formula  symmetry  case  observed  method  remark  result
GeBi2Te4  R-3m  sheet, 1L  -  vdW-DF-cx  -  ionization energy 5.36 eV
Ag2HgSiTe4  I-42m  (100) surface, 12.4 Å film  -  LDA  -  surface formation energy 0.51 J m⁻²
Ag  Fm-3m  (110) surface, 13.2 Å film  Ag (Fm-3m): mean surface energy = 1.14 J/m²  PBEsol  doubtful: it includes the strain energy of another functional's geometry  surface formation energy 1.17 J m⁻²
(11-20)-oriented ordered In0.5Al0.5N surface  R3m  slab thickness = 8.3 Å  In0.5Al0.5N (alloy, wurtzite, P63mc): optical gap = 2.56 eV (film, sputtered on sapphire, degenerate n-type 10^20-10^21 cm-3, Burstein-Moss shifted)  HSE06@PBE  -  theoretical energy band gap 1.90 eV
(110)-oriented NbMoCr2N2 surface  P4mm  slab thickness = 6.4 Å  -  PET-OMat-S (machine-learned potential)  -  surface formation energy 1.69 J m⁻²
cubic BaSnO3  Pm-3m  Pb substituting for Ba, 1 in 7  undoped BaSnO3 (perovskite, Pm-3m): band gap = 3.1 eV  PBEsol  -  theoretical largest gap near EF 0.797 eV; theoretical E_gap (HOMO-LUMO) 0.797 eV
Bi2SSe2  R-3m  sheet, 1L  -  PBE+D3  -  ionization energy 6.15 eV
(001)-oriented α-cristobalite germanium dioxide surface  -  slab thickness = 9.1 Å  -  PBEsol  -  ionization energy 8.13 eV
Y5Pb3  P63/mcm  neutral Pb monovacancy, Pb-rich case, periodic cell with 32 atoms  -  PET-OMAD-S (machine-learned potential)  -  formation energy 2.90 eV
vanadium(III) oxychloride (VOCl)  Pmmn  sheet, 1L  -  PBE+D3(BJ)  -  average nearest-neighbour interatomic distance 2.082 angstrom; thickness t measured between outermost atomic centres 5.202 angstrom; cell length a 3.324 angstrom; lattice constant b 3.730 angstrom
ordered Si0.5Ge0.5C  P-4m2  -  -  PBEsol  -  E_f 0.08 eV atom⁻¹
(001)-oriented pyrite iron disulfide surface  Pa-3  slab thickness = 5.3 Å  -  PBE  doubtful  ionization energy 4.83 eV
(100)-oriented rutile-type silica surface  -  slab thickness = 14.7 Å  bulk SiO2 (P42/mnm): optical gap = 8.75 eV (single crystal, 290 K, optical absorption threshold)  HSE06@PBE  -  theoretical energy band gap 6.68 eV
VMo3N4  P-3m1  neutral Mo monovacancy (site 1 of 2), 32-atom cell, chemical potentials of the pure elements  -  vdW-DF  doubtful: it includes the strain energy of another functional's geometry  formation energy 0.78 eV
rock-salt PbTe  Fm-3m  -  volume = 33.73 Å³/atom (diffraction)  MACE-MPA-0 (machine-learned potential)  -  V/N 35.4 Å3/atom
(11-20)-oriented PtSeTe surface  P3m1  slab thickness = 5.9 Å  -  r2SCAN  -  WF 5.17 eV